Crystal & Space group & Case & measured & Method & Remark & Atomic volume [Å³/atom] \\
\hline
C15 TaV2 & Fd-3m & - & volume = 15.29 Å³/atom (diffraction) & MACE-MPA-0 (machine-learned potential) & - & 15.1 \\
Ga$_8$Cd$_3$ & Immm & - & - & GGA-PBEsol & doubtful: it relaxed to a cell whose proportions differ from the given one's by over 8% & 19.8 \\
W$_3$Ti$_2$HfN$_6$ & P3m1 & - & - & GGA-PBEsol & - & 10.0 \\
Pb2SeTe & P4mm & - & - & DFT-LDA & - & 30.1 \\
ordered Cd$_{0.5}$Zn$_{0.5}$O & Cm & at a pressure of 12 GPa & - & GGA-PBEsol & - & 12.6 \\
AlIn$_2$As$_3$ & I$\bar{4}$m2 & -1% [110] uniaxial strain & - & r²SCAN & - & 26.4 \\
TaTi & R$\bar{3}$m & - & - & PET-OMAD-S (machine-learned potential) & - & 17.4 \\
chalcopyrite MgSiN$_2$ & - & - & - & vdW-DF-cx & - & 10.9 \\
ZrSc$_2$PbO$_6$ & R32 & at a pressure of 8 GPa & - & PET-OMAD-S (machine-learned potential) & - & 12.0 \\
PdIrMn$_6$ & P$\bar{6}$m2 & - & - & GGA-PBEsol & - & 11.3 \\
GaTlSeTe & Fmmm & +2% [100] uniaxial strain & - & PET-OMat-S (machine-learned potential) & - & 30.6 \\
Cd$_3$PSb & Cmme & - & - & RPBE & doubtful: it relaxed to a cell whose proportions differ from the given one's by over 8% & 27.8 \\
SnAgNaBaSe$_4$ & C2 & at a pressure of 4 GPa & - & GGA-PBE & - & 26.8 \\
ordered In$_{0.5}$Sc$_{0.5}$N & P3m1 & under biaxial strain of +1% in the (0001) plane & - & GGA-PBEsol & - & 14.9 \\
Al2PAs & R3m & +1.2% biaxial strain in the (0001) plane & - & PET-MAD-S 1.6 (machine-learned potential) & - & 22.1 \\
Ni$_3$Co$_4$Mn & P$\bar{4}$m2 & -1% [001] uniaxial strain & - & GGA-PBEsol & - & 10.6 \\